First-principles data

intermetallic FePt₂Ni [P4/mmm, tetragonal] (under uniaxial strain of -0.75% in the [001] direction) was studied in OFR2, where its mean atomic volume equals 13.2 A^3/atom. Within PET-OMAD-S+D3(BJ) (machine-learned potential), Ca₄Se₂BrCl₃ [Cm, monoclinic] is found to have a mean atomic volume of 25.5 A^3/atom. Within DFT (r2SCAN), Cr2GaC [C2/m] (remark: doubtful) is found to have a mean atomic volume of 11.8 A^3/atom. Within DFT (LDA), ordered GaSb₀.₅As₀.₅ [Cm, monoclinic] is found to have a mean atomic volume of 25.2 A^3/atom. Within LAK, SrCa₂LiN (strontium calcium lithium nitride) [P4/mmm, tetragonal] is found to have a mean atomic volume of 27.1 A^3/atom. Pd2Au2Sn [I4/mmm] was studied in PET-OMAD-S (machine-learned potential), where its mean atomic volume equals 16.6 A^3/atom. half-Heusler TaRhSn was studied in DFT (r2SCAN), where its mean atomic volume equals 19.5 A^3/atom. Ti6Ga2O [P-3m1] was studied in N12, where its mean atomic volume equals 14.3 A^3/atom. Within DFT (r2SCAN), Cd2SeTe [Pmm2] is found to have a mean atomic volume of 31.9 A^3/atom. TiNbC2 [P-6m2] was studied in MACE-MPA-0 (machine-learned potential), where its mean atomic volume equals 12.8 A^3/atom. HgMg3STe3 [Amm2] was studied in DFT (PBEsol), where its mean atomic volume equals 30.8 A^3/atom. D019 WCo3 [P63/mmc] (-1.5% biaxial strain in the (10-10) plane) was studied in DFT (r2SCAN), where its mean atomic volume equals 11.1 A^3/atom. When unstrained WCo3 (P63/mmc) is measured, the volume is 11.69 Å³/atom (diffraction). Within PET-OMat-S (machine-learned potential), intermetallic FePt₂In [P4/mmm, tetragonal] (remark: not the ground state) is found to have a mean atomic volume of 16.0 A^3/atom. Within optB86b-vdW, TiNb3B4 [Pmm2] is found to have a mean atomic volume of 11.2 A^3/atom. intermetallic MgScCuZn [F4̄3m, cubic] was studied in DFT (PBEsol), where its mean atomic volume equals 16.3 A^3/atom. intermetallic Ta₂MoZn [P4/mmm, tetragonal] was studied in optB88-vdW, where its mean atomic volume equals 16.5 A^3/atom.